Simulation summary

With RPBE, we obtain for hexagonal LiO a computed smallest direct gap of 2.347 eV. When it is measured, the optical gap is 3.0 eV (powder, 295 K, UV/Vis diffuse reflectance).

Calculations on MgCu2Se2 in P-4m2 (+1% uniaxial strain along [100]) with PBE+D3(BJ) yield an energy relative to the unstrained cell of 0.496 meV/atom and a uniaxial stress, positive in tension of 0.795 GPa.

With MACE-MPA-0 (machine-learned potential), we obtain for V$_{6}$PtPd in P4/mmm a shear modulus (Hill average) of 59.42 GPa, a Young's modulus (Hill average) of 162.2 GPa, an elastic constant C11 of 288.4 GPa, an elastic constant C12 of 131.0 GPa, an elastic constant C13 of 182.4 GPa and an elastic constant C33 of 237.5 GPa.

Calculations on SnPbCd$_{2}$Zn$_{4}$Te$_{8}$ in Pm (-2.4% isotropic strain within the (010) plane) with HSE06@PBE yield a computed smallest direct gap of 1.689 eV.

Calculations on HgZn$_{4}$S$_{5}$ in R3m (strained +1.2% in shear between [0001] and [11$\bar{2}$0]) with Stillinger-Weber (force field) yield an energy relative to the unstrained cell of 0.202 meV/atom and a shear stress of 0.272 GPa.

Calculations on Ti$_{3}$NiSi$_{4}$ in Pm ((001) biaxial strain, ε$_{∥}$ = +2%, ε$_{⊥}$ = 0) with PBEsol yield a density of states within about 0.2 eV of the Fermi level of 0.508 states/eV per atom, an energy relative to the unstrained cell of 11.24 meV/atom and a mean in-plane stress, positive in tension of 6.484 GPa.

Calculations on TiTa$_{2}$W$_{3}$ in P2/m with r2SCAN yield a volume of 16.6 Å³ per atom.

With WC, we obtain for fluorite-type CoSi$_{2}$ in Fm$\bar{3}$m (-3% strain applied along the [111] axis) a density of states within about 0.2 eV of the Fermi level of 0.342 states/eV per atom, a mean Fermi velocity of 7.352 10⁵ m/s and a uniaxial stress, positive in tension of -7.831 GPa.

Calculations on Be$_{3}$ZnO$_{3}$Te in Pm with PBEsol yield a formation energy of -1.71 eV per atom.

With PBE0@PBE, we obtain for cubic perovskite YAlO$_{3}$ (5 GPa) a computed band gap of 5.44 eV.

Calculations on a nanosheet of BO$_{2}$N (-0.5% in-plane uniaxial strain perpendicular to the shortest lattice vector) with PBE0@PBE (remark: doubtful) yield an electron affinity of 5.91 eV.

Calculations on rock-salt TiN in Fm-3m (+1% biaxial strain in the (001) plane) with GFN1-xTB (tight binding) yield a lowest optical phonon at the zone centre (negative if imaginary) of 260.8 cm⁻¹.

Calculations on Ga$_{4}$Se$_{3}$S in P3m1 (+1% isotropic strain within the (0001) plane) with PBE+D3(BJ) yield a hole mass (harmonic mean over directions) of 0.228 m_e, an energy relative to the unstrained cell of 1.468 meV/atom and a mean in-plane stress, positive in tension of 1.111 GPa.

With PET-MAD-S 1.6 (machine-learned potential), we obtain for Mg$_{6}$CdZnO$_{8}$ in P2/m (+1% isotropic strain within the (010) plane) an energy relative to the unstrained cell of 2.200 meV/atom and a mean in-plane stress, positive in tension of 3.468 GPa.

With RPBE, we obtain for InGa2As3 in I-4m2 (-0.8% biaxial strain in the (001) plane) a lowest optical phonon at the zone centre (negative if imaginary) of 56.67 cm⁻¹.

Calculations on Ta$_{2}$Nb$_{2}$CN$_{3}$ in P3m1 (+1% isotropic strain within the (0001) plane) with PBE yield a density of states within about 0.2 eV of the Fermi level of 0.270 states/eV per atom, an energy relative to the unstrained cell of 4.477 meV/atom and a mean in-plane stress, positive in tension of 6.750 GPa.